formula & space group & system & functional & result & experimental value \\
\hline
Cs2At5Cl & P2_1/m, no. 11 & - & r2SCAN+rVV10 & formation energy from the elements -0.99 eV per atom & - \\
AlRbSe2 & C2/c, no. 15 & - & r2SCAN+rVV10 & calculated density 3.65 g/cc; decomposition energy (negative if stable) 21 meV/atom; E_coh 3.83 eV per atom & - \\
Cd3LuCsTe5 & P3m1, no. 156 & - & HSE06 & calculated bandgap energy 1.89 eV & - \\
Cr2O5Te & Ama2, no. 40 & - & r2SCAN+U & magnetization M 0.00 μB per atom & - \\
Be3S2O8Cl2 & I-42d, no. 122 & - & HSE06 & calculated bandgap energy 7.46 eV & - \\
Ag2PdBr6 & C2/m & - & HSE06 with spin-orbit coupling & calculated bandgap energy 0.54 eV & - \\
VCo17O24 & P-3m1, no. 164 & - & r2SCAN+U & bulk modulus B 214 GPa & - \\
NaLiCaCl4 & Cc & - & r2SCAN+rVV10 & formation energy from the elements -2.39 eV per atom & - \\
MnNaK2Cl6 & P2_1/c, no. 14 & - & r2SCAN+U & magnetization M 0.40 μB per atom & - \\
SmSI & P2_1/c, no. 14 & - & PBE & volume per atom 30.3 A^3/atom & SmSI (R-3m): volume 32.42 Å³/atom (diffraction) \\
NiFeO5As & C2/m, no. 12 & - & r2SCAN+U & calculated E_g^dir 2.65 eV & - \\
ThOF2 & P6_3/mmc, no. 194 & - & r2SCAN+rVV10 & calculated density 9.22 g/cc; decomposition energy (negative if stable) -30 meV/atom; E_coh 7.17 eV per atom & ThOF2 (phase not stated): density 9.1 g/cm³ \\
MnPdTe & F-43m & - & r2SCAN & magnetization M 0.00 μB per atom & - \\
CaCl2 & P-62m, no. 189 & - & DD-r2SCANH & lowest direct band-to-band transition energy minus band gap in DD-r2SCANH 0.06 eV & - \\
TaNaN2 & R-3m, no. 166 & - & r2SCAN+rVV10 & formation energy from the elements -1.16 eV per atom & - \\
Be2Cr & Fd-3m, no. 227 & - & r2SCAN & volume per atom 9.5 A^3/atom & - \\
OsRb2O4 & P-62m, no. 189 & - & r2SCAN & volume per atom 17.7 A^3/atom & - \\
ZnY2BaO5 & Pnma, no. 62 & - & r2SCAN & volume per atom 13.8 A^3/atom & volume 13.81 Å³/atom (diffraction) \\
FeK3O4 & I-42m, no. 121 & - & r2SCAN & volume per atom 18.6 A^3/atom & FeK3O4 (Pnma): volume 17.15 Å³/atom (diffraction) \\
Mn3Mg2CuO8 & Cm, no. 8 & - & r2SCAN & formation energy from the elements -2.17 eV per atom & - \\
MnBeK4S4 & P4_2/mmc, no. 131 & - & r2SCAN & volume per atom 25.2 A^3/atom & - \\
Mn4ThY & F-43m, no. 216 & - & r2SCAN & calculated density 7.45 g/cc; E_coh 3.88 eV per atom; electronic DOS g(E_F) 0.68 per eV per atom & - \\
MnSiF6 & P6_3/m, no. 176 & - & HSE06 & Heyd–Scuseria–Ernzerhof (HSE06) energy gap E_g 7.02 eV & - \\
GeSiF8 & P-42_1m, no. 113 & - & r2SCAN+D4 & calculated density 2.80 g/cc; decomposition energy (negative if stable) 6 meV/atom & - \\
Sn2AlYb2Li & P-6m2, no. 187 & - & r2SCAN & magnetization M 0.00 μB per atom & - \\
Au2Pd3Ac & P6/mmm, no. 191 & no spin & r2SCAN+rVV10 & volume per atom 19.8 A^3/atom & - \\
PtSi2As2 & C2, no. 5 & - & r2SCAN+rVV10 & bulk modulus B 129 GPa & - \\
CsRuO3 & P63/mmc & - & r2SCAN+rVV10 & volume per atom 17.4 A^3/atom & - \\
CoMgGe & P4/nmm, no. 129 & - & r2SCAN & volume per atom 15.2 A^3/atom & - \\
VCl3 & Fddd, no. 70 & - & r2SCAN+U+rVV10 & volume per atom 23.1 A^3/atom & VCl3 (R-3): volume 22.62 Å³/atom (diffraction) \\
Os3Nb2Ti & P2/m, no. 10 & - & r2SCAN & calculated density 14.30 g/cc; decomposition energy (negative if stable) 27 meV/atom; E_coh 7.39 eV per atom; electronic DOS g(E_F) 0.48 per eV per atom & - \\
Ni8Mg2CeB & R-3m, no. 166 & - & r2SCAN & volume per atom 12.3 A^3/atom & - \\